Simulation summary

We ran HSE06 on CrMoSi₄C₆ (P3m1) and found that its near-Fermi-level density of states (DOS, window half-width ≈ 0.4 eV) is 0.132 states/eV per atom, its spin polarisation near the Fermi level is 23.28 % and its largest on-site spin moment is 2.134 μ_B. When Sc₂NiZn₃ (R-3m) is calculated with LDA, the mean atomic volume is 14.7 Å^3/atom. When Zn3V2O8 (P-1) (at 15 GPa) is calculated with optB88-vdW+U, the calculated direct band gap is 2.763 eV. In experiments on Zn3V2O8 (Cmce) at ambient pressure, the band gap is 2.96 eV (powder, UV-vis absorption edge with integrating sphere). We ran PBEsol on VRuIrGa (F-43m) (1.5 GPa) and found that its mean atomic volume is 13.3 Å^3/atom. We ran r²SCAN on Ba₂AuSi (R3m) and found that its ΔH_f is -0.59 eV per atom. When Z-phase NbCrN (uniaxial strain ε = -2% along [001]) is calculated with PBEsol, the mean atomic volume is 10.8 Å^3/atom. Measurements on unstrained NbCrN (P4/nmm) find a volume of 11.36 Å³/atom (diffraction). When Mg3HgO4 (P-6m2) is calculated with SevenNet-0 (machine-learned potential), the c44 is 51.13 GPa and the isotropic Poisson ratio (VRH) is 0.380. We ran PBEsol on Cu2CdSiS4 (Pmn21) (+1.5% uniaxial strain along [010], other dimensions held) and found that its E(ε) − E(0) is 1.555 meV atom⁻¹ and its uniaxial stress (tension positive) is 1.765 GPa.